Simulation summary

Measurements on LaYO3 (Pnma) find a static permittivity of 29 (film, La2O3 and Y2O3 combined 1:1). LaYO3 (P3m1) was studied in DFT (PBE), where its static k value equals 24.2.
Ba2TiSnO6 (Fm-3m) (-0.8% biaxial strain in the (001) plane) was studied in DFT (PBEsol), where its static k value equals 30.0.
Experimentally, Si3N4 (phase not stated) has a static permittivity of 7.5 (300 K). willemite-II Si3N4 was studied in DFT (PBEsol), where its static k value equals 9.5.
Within DFT (PBE), Ca2SnO4 (Pbam) is found to have a static k value of 13.2.
Within DFT-LDA, NaLaO2 (R-3m) is found to have a static k value of 18.7.
In experiments on unstrained Ba2ZnWO6 (Fm-3m), the static permittivity is 28.1 (ceramic, at 8 GHz, sintered at 1340 C). Ba2ZnWO6 (Fm-3m) (+2.4% uniaxial strain along [110], other dimensions held) was studied in DFT (PBEsol), where its static k value equals 38.5.
SnSi3C4 (P-43m) (-2.4% uniaxial strain along [111]) was studied in DFT (PBEsol), where its static k value equals 11.6.
Sc2GaN3 (P-3m1) was studied in DFT (PBE), where its static k value equals 51.6.
LiBiO3 (R-3) (on the lattice of LiNbO3) was studied in DFT (PBE), where its static k value equals 12.4.
Within DFT (PBE), Cs2RbF3 (I4/mmm) (+2.4% biaxial strain in the (110) plane) is found to have a static k value of 14.3.
MgZn2S2Se (P3m1) (+1.5% biaxial strain in the (0001) plane) was studied in DFT (PBE), where its static k value equals 9.3.
Within DFT (PBE), RbLi6BiO6 (R-3m) (on the lattice of KLi6BiO6) is found to have a static k value of 9.4.
In experiments on KBr (Fm-3m), the static permittivity is 4.66. Within DFT (PBE), NaCl-type KBr is found to have a static k value of 5.7.
Experimentally, CeO2 (Fm-3m) has a static permittivity of 23 (microwave dielectric resonator). Within DFT (PBEsol), CeO2 (I4_1/amd) is found to have a static k value of 21.5.
Within DFT (PBEsol), CsInO2 (P6_3/mmc) (at 16 GPa) is found to have a static k value of 10.2.
Experimentally, unstrained C (diamond, Fd-3m) has a static permittivity of 5.5. diamond (C) (+5.4% shear strain between [110] and [001]) was studied in DFT (PBEsol), where its static k value equals 5.9.
ordered Sc0.5Al0.5N (R3m) was studied in DFT (PBE), where its static k value equals 11.4.
GeSiO4 (I41md) was studied in DFT (PBE), where its static k value equals 14.4.
cubic RbCdF3 (Pm-3m) was studied in r²SCAN+D4, where its static k value equals 11.6.
Ga3AsP2O12 (C2) (+1.6% biaxial strain in the (100) plane) was studied in DFT (PBEsol), where its static k value equals 6.0.
Measurements on MgGeO3 (Pbca) find a static permittivity of 6.8 (polycrystal, microwave dielectric measurement). MgGeO3 (R32) was studied in DFT (PBE), where its static k value equals 12.2.
ZnGa2S4 (P-42m) was studied in DFT (PBEsol), where its static k value equals 9.6.
Experimentally, unstrained BaZrO3 (Pm-3m) has a static permittivity of 43 (ceramic, at 1 MHz). cubic BaZrO3 (-1.5% biaxial strain in the (001) plane) was studied in DFT-LDA, where its static k value equals 63.9.
Within DFT (PBEsol), Mg3Zn2CdS3Se3 (P31m) (+1.2% uniaxial strain along [0001]) is found to have a static k value of 8.5.